{"formula": "BS (boron monosulfide)", "sg": "P3̄c1", "case": "(0001) surface", "xc": "r²SCAN+rVV10", "surface formation energy [J/m2]": 0.1}
{"formula": "Sr39LaCu15HgO64", "sg": "P1", "xc": "r²SCAN+U", "formation energy from the elements [eV atom⁻¹]": -2.3}
{"formula": "Al1 Li1 Si1 Te4", "sg": "I4̄", "case": "(1 1 4) surface", "xc": "r²SCAN+rVV10", "remark": "perhaps lowered by a distortion", "surface formation energy [J/m2]": 0.6}
{"formula": "As1 Li1 Mo1 O6", "sg": "Pna2₁", "xc": "hybrid DFT (HSE06)", "theoretical min. direct gap [eV]": 4.17, "theoretical band gap in the presence of spin-orbit coupling [eV]": 4.13}
{"formula": "Pd1 Te15 Zn15", "sg": "Pmn2₁", "xc": "DFT (r2SCAN)", "volume [Å³/atom]": 28}
{"formula": "In3(PO4)2", "sg": "I-43d", "case": "S on P's site", "xc": "the study of a defect in HSE06 (with r²SCAN's lattice and size correction)", "HSE06 defect acceptor level above the VBM [eV]": 2.93, "HSE06 ionization energy of the deepest defect level, measured from the nearer band edge [eV]": 1.66, "dopant donor level below the CBM (HSE06) [eV]": 1.66}
{"formula": "cristobalite-type phosphoryl nitride", "sg": "I2₁2₁2₁", "xc": "DFT (r2SCAN)", "volume [Å³/atom]": 12}
{"formula": "Cd6 Cl1 H1 S7 Zn1", "sg": "Cm", "xc": "r²SCAN+rVV10", "formation energy from the elements [eV atom⁻¹]": -0.8}
{"formula": "C2 Hf1 Ta2", "sg": "Immm", "xc": "DFT (r2SCAN)", "D_calc [g/cc]": 13.70, "decomposition energy ΔE_d (compound minus competing phases) [meV atom⁻¹]": 87, "cohesive energy [eV atom⁻¹]": 8.26, "Fermi-level density of states [per eV per atom]": 0.28}
{"formula": "SrB2C2", "sg": "P4/mbm", "xc": "DFT (r2SCAN)", "D_calc [g/cc]": 3.72, "decomposition energy ΔE_d (compound minus competing phases) [meV atom⁻¹]": 12, "cohesive energy [eV atom⁻¹]": 6.25, "Fermi-level density of states [per eV per atom]": 0.08}
{"formula": "MnO₂ (manganese(IV) oxide)", "sg": "Pnma", "xc": "r²SCAN+U", "formation energy from the elements [eV atom⁻¹]": -1.8, "measured": "MnO2 (Braunstein): formation enthalpy -520 kJ/mol (298 K)"}
{"formula": "Ag1 Cl4 Nd1", "sg": "P1̄", "case": "(0 1 0) surface", "xc": "r²SCAN+rVV10", "surface formation energy [J/m2]": 0.2}
{"formula": "O3 Ra1 Ti1", "sg": "Pbcm", "case": "(0 1 0) surface", "xc": "DFT (r2SCAN)", "surface formation energy [J/m2]": 0.6}
{"formula": "Si2 Tc1 W7", "sg": "Pmma", "xc": "DFT (r2SCAN)", "Fermi-level density of states [per eV per atom]": 0.42}
{"formula": "As3 Ga1 In2", "sg": "Imm2", "xc": "DFT (r2SCAN)", "volume [Å³/atom]": 26}
{"formula": "Fe1 P6 Pt1", "sg": "Pn3̄", "xc": "DFT (r2SCAN)", "net magnetic moment μ [μ_B/atom]": 0.0}
{"formula": "Ba4 Cu1 Ni1 O12 Ti2", "sg": "Cm", "xc": "hybrid DFT (HSE06)", "theoretical min. direct gap [eV]": 1.76}
{"formula": "Hg1 Te3 Zn2", "sg": "Imm2", "case": "(1 3 0) surface", "xc": "r²SCAN+rVV10", "surface formation energy [J/m2]": 0.4}
{"formula": "ScHfOs2", "sg": "Fm-3m", "case": "(311) surface", "xc": "DFT (r2SCAN)", "workfunction [eV]": 3.5}
{"formula": "Fe1 O7 Sc1 Si2", "sg": "C2", "xc": "r²SCAN+U", "compression modulus [GPa]": 176}
{"formula": "KCuO₂ (potassium cuprate(III))", "sg": "Cmcm", "xc": "r²SCAN+rVV10", "volume [Å³/atom]": 17, "measured": "volume 17.33 Å³/atom (diffraction)"}
{"formula": "Hg1 S3 Zn2", "sg": "Cmc2₁", "xc": "HSE06+D3", "net magnetic moment μ [μ_B/atom]": 0.0}
{"formula": "Li7AlNb2O10", "sg": "P-1", "case": "(001) surface", "xc": "DFT (r2SCAN)", "remark": "may be polar", "surface formation energy [J/m2]": 1.2}
{"formula": "Cr1 Mn2 O6 Sb1", "sg": "R3", "xc": "r²SCAN+U", "net magnetic moment μ [μ_B/atom]": 0.0}
{"formula": "Ba5P3", "sg": "Pnma", "xc": "r²SCAN+rVV10", "remark": "the magnetic order is undecided", "maximum atomic magnetic moment μ_max [μ_B]": 0.08, "saturation magnetization [T]": 0.04, "Fermi-level spin polarization magnitude [%]": 53}
{"formula": "Al1 Os1 Ru6 Ti6", "sg": "R3̄", "case": "(011̄2) surface", "xc": "DFT (r2SCAN)", "surface formation energy [J/m2]": 3.1}
{"formula": "SnWO₄ (tin(II) tungstate)", "sg": "I4₁/amd", "xc": "DFT (r2SCAN)", "theoretical bandgap [eV]": 2.8, "measured": "SnWO4 (β, P213): band gap 2.7 eV (approximate)"}
{"formula": "Al3 Ca1 O16 Si5 Tl1", "sg": "P1̄", "case": "(0 0 1) surface", "xc": "r²SCAN+rVV10", "E_ads of H₂O (this calculation's functional) [eV]": -0.61}
{"formula": "Ge1 O6 Sr4", "sg": "R3̄c", "xc": "DFT (r2SCAN)", "modulus of rigidity (G) [GPa]": 59, "Young's modulus of elasticity [GPa]": 150}
{"formula": "Ni1 Pt1 W1", "sg": "Ama2", "xc": "DFT (r2SCAN)", "D_calc [g/cc]": 17.63, "decomposition energy ΔE_d (compound minus competing phases) [meV atom⁻¹]": 4, "cohesive energy [eV atom⁻¹]": 6.31, "Fermi-level density of states [per eV per atom]": 0.43}
{"formula": "Ni5Ta3O12", "sg": "R3c", "xc": "DFT (r2SCAN)", "formation energy from the elements [eV atom⁻¹]": -2.1}
{"formula": "Mg6ScZr5N12", "sg": "P2/m", "xc": "DFT (r2SCAN)", "formation energy from the elements [eV atom⁻¹]": -1.5}